DFT results

Na2ZnGe2Se6 [I4/mcm] / optB86b-vdW / mean atomic volume 25.8 Å³ per atom [expt.: volume 25.62 Å³/atom (293 K, diffraction)]
wurtzite InN [P6_3mc] / PBE / mean atomic volume 16.1 Å³ per atom [expt.: volume 15.39 Å³/atom (diffraction)]
As2O5 [P212121] / PBE0 / mean atomic volume 12.2 Å³ per atom [expt.: volume 12.07 Å³/atom (diffraction)]
Eu3In2P4 [Pnnm] / rev-vdW-DF2 / mean atomic volume 24.5 Å³ per atom [expt.: volume 25.59 Å³/atom (90 K, diffraction)]
LaCu2 [P6/mmm] / PBEsol / mean atomic volume 19.8 Å³ per atom [expt.: volume 20.76 Å³/atom (diffraction)]
Pb2O3 [P2_1/c] / PBEsol / mean atomic volume 15.5 Å³ per atom [expt.: volume 15.28 Å³/atom (diffraction)]
orthorhombic PrScO3 / SCAN / mean atomic volume 13.0 Å³ per atom [expt.: volume 13.01 Å³/atom (298 K, diffraction)]
chalcopyrite AgInS2 [I-42d] / r2SCAN / mean atomic volume 24.6 Å³ per atom [expt.: volume 24.16 Å³/atom (diffraction)]
Na2In2GeSe6 [Cc] / vdW-DF3-opt2 / mean atomic volume 28.6 Å³ per atom [expt.: volume 28.33 Å³/atom (293 K, diffraction)]
fluorite-type LaH2 [Fm-3m] / rev-vdW-DF2 / mean atomic volume 14.9 Å³ per atom [expt.: volume 15.09 Å³/atom (diffraction)]
Nb4AlC3 [P63/mmc] / RPBE / mean atomic volume 13.2 Å³ per atom
ErSi [Cmcm] / MACE-MPA-0 (a learned potential that was trained on PBE), at its own relaxed structure and not DFT's / mean atomic volume 21.2 Å³ per atom [expt.: volume 20.52 Å³/atom (diffraction)]
defect chalcopyrite CdGa2S4 [I-4] / LAK / mean atomic volume 23.7 Å³ per atom [expt.: volume 22.37 Å³/atom (diffraction)]
Pb5Ge3O11 [P3] / r2SCAN / mean atomic volume 17.3 Å³ per atom [expt.: volume 16.95 Å³/atom (298 K, diffraction)]
beta-Na2S2 [P6_3/mmc] / rev-vdW-DF2 / mean atomic volume 21.9 Å³ per atom [expt.: Na2S2 (R-3m): volume 26.23 Å³/atom (diffraction)]
Heusler Ni2ZrAl / r2SCAN+rVV10 / mean atomic volume 14.0 Å³ per atom
Cs2AgBiCl6 double perovskite / vdW-DF3-opt2 / mean atomic volume 30.9 Å³ per atom [expt.: volume 31.43 Å³/atom (293 K, diffraction)]
Yb2Ni12P7 [P-6] / PBEsol / mean atomic volume 11.9 Å³ per atom [expt.: volume 12.36 Å³/atom (diffraction)]
MgGa2S4 [C2/c] / r2SCAN+rVV10 / mean atomic volume 20.7 Å³ per atom [expt.: volume 20.81 Å³/atom (diffraction)]
NaB15 [Imma] / MS2 / mean atomic volume 7.8 Å³ per atom [expt.: volume 7.92 Å³/atom (diffraction)]
zincblende ZnSe [F-43m] / PBE0 / mean atomic volume 23.1 Å³ per atom [expt.: volume 22.76 Å³/atom (diffraction)]
K2Au2SnS4 [P-1] / PBE / mean atomic volume 29.5 Å³ per atom [expt.: volume 26.85 Å³/atom (diffraction)]
ZnCo2O4 [Fd-3m] / RPBE / mean atomic volume 10.0 Å³ per atom
Cu3Au-type PdAu3 / PET-OMATPES (a learned potential that was trained on r2SCAN), at its own relaxed structure and not DFT's / mean atomic volume 16.9 Å³ per atom
tetragonal Mn2B [I4/mcm] / HSE06+D3 / mean atomic volume 10.9 Å³ per atom [expt.: volume 9.29 Å³/atom (diffraction)]
Ba9SrTi10O30 [P4] / r2SCAN+rVV10 / mean atomic volume 12.7 Å³ per atom
DyNiSb [F-43m] / revPBE / mean atomic volume 21.8 Å³ per atom [expt.: volume 20.92 Å³/atom (diffraction)]
B2 LuPd / PBE+D3 / mean atomic volume 19.6 Å³ per atom [expt.: volume 20.04 Å³/atom (diffraction)]
KLuW2O8 [C2/c] / LAK / mean atomic volume 13.1 Å³ per atom [expt.: volume 12.85 Å³/atom (293 K, diffraction)]
cubic CdF2 / rVV10 / mean atomic volume 13.6 Å³ per atom [expt.: volume 13.03 Å³/atom (diffraction)]
MgCu2 Laves phase / OFR2 / mean atomic volume 13.8 Å³ per atom [expt.: volume 14.42 Å³/atom (diffraction)]
ε-TeI4 / MS2 / mean atomic volume 45.9 Å³ per atom